DFT results

In2GaP2As in Immm, #71
functional: PET-OMat-S (machine-learned potential)
K_0: 70 GPa

SnPt2Se6 in C2/m, #12, +1% uniaxial strain along [010]
functional: rev-vdW-DF2
ΔE vs. the undeformed cell: 0.797 meV/atom
uniaxial stress σ (positive in tension): 1.109 GPa

GaAl6P4As3 in R3m, #160
functional: PET-MAD-S 1.6 (machine-learned potential)
remark: without LO-TO splitting
ω_max(Γ): 465 cm-1

V2Pt2Se5Te3 in P3m1, #156
functional: OFR2
magnetic moment: 0.2 μB per atom

RuNi3Al4 in P4/mmm, #123
functional: r2SCAN meta-GGA
electronic density of states near the Fermi level (within about 0.2 eV): 0.441 states/eV per atom
VRH shear modulus G: 89.64 GPa
Young's modulus (Voigt–Reuss–Hill average): 232.0 GPa
elastic modulus C11: 335.1 GPa
elastic modulus C12: 67.10 GPa
elastic modulus C13: 157.6 GPa

SnCdS2 in P-3m1, #164
functional: DFT (PBEsol)
volume per atom: 22 A^3/atom

YbPd2Pt in P4/mmm, #123, +1.6% biaxial strain in the (001) plane
functional: HSE06 hybrid DFT
volume per atom: 17 A^3/atom

C4H21NO6 in P21/m, #11
functional: rVV10
remark: doubtful: the cell isn't fully relaxed
harmonic average of the effective mass of holes over crystal directions: 4.607 m0

HfSn2SiO8 in Immm, #71
functional: DFT (PBEsol)
volume per atom: 11 A^3/atom

Sr2Mg2SiGe in P4mm, #99
functional: PET-OMAD-S (machine-learned potential)
volume per atom: 25 A^3/atom

MgBi2O6 in P-421m, #113
functional: HSE12
calculated VBM–CBM gap: 0.3 eV
lab value: MgBi2O6 (P42/mnm): optical gap 1.8 eV (at an unstated temperature, on a degenerate n-type polycrystal)

Zn8SeTe7 in Pmm2
functional: DFT (PBEsol)
harmonic average of the effective mass of holes over crystal directions: 0.208 m0
median energy of optical transitions: 4.459 eV

CdMg4S3Te2 in Imm2, #44
functional: TPSSh
calculated VBM–CBM gap: 2.2 eV

Ca2Pt2Li in Immm, #71
functional: DFT (PBEsol)
θ_D from elastic constants: 247.2 K

La2AuAgSi2 in P-6m2, #187
functional: HSE06 hybrid DFT
calculated VBM–CBM gap: 0.0 eV

Ag4ZnCdO8 in F-43m, #216
functional: DFT (PBEsol)
remark: doubtful: the cells may be in different spin or electronic states, so their differences needn't come from the stated change
R(589 nm): 50.91 %
refractive index n (λ = 589 nm): 2.799
Im(ñ) at 589 nm: 2.894
refractive index n (λ = 193 nm): 1.210
Im(ñ) at 193 nm: 0.571

C7H8Se in P21, #4
functional: rVV10
electron band mass: 1.52 m0

GaAlSb2 in Cm, #8
functional: LAK
electron band mass: 0.13 m0

Pb3Ge5Se2Te6 in Cm, #8, -0.5% uniaxial strain along [100]
functional: r2SCAN meta-GGA
longest Ge–neighbour distance in the first coordination sphere: 3.461 Å

HfPtSSe3 in Pm, #6
functional: BEEF-vdW
minimum optical phonon frequency ω_min at the Γ point (imaginary modes negative): 62.49 cm-1

barium hexafluorostannate in Fm-3m, #225
functional: HSE06 hybrid DFT
calculated VBM–CBM gap: 8.1 eV

neon in Im-3m, #229
functional: LDA+SOC
electron band mass: 0.77 m0
lab value: Ne (solid, Fm-3m): electron mass 0.5 m_e (from Wannier series of methyl iodide impurity, impurity absorption spectra)

Y5Cu4Ga in P4/mmm, -2.4% uniaxial strain along [001]
functional: r2SCAN meta-GGA
mean lateral strain ε_lat: 0.646 %

TiSnTe4 in Cmc21, #36, on the lattice of HfSnTe4
functional: HSE06 hybrid DFT
calculated direct gap E_g,dir: 0.766 eV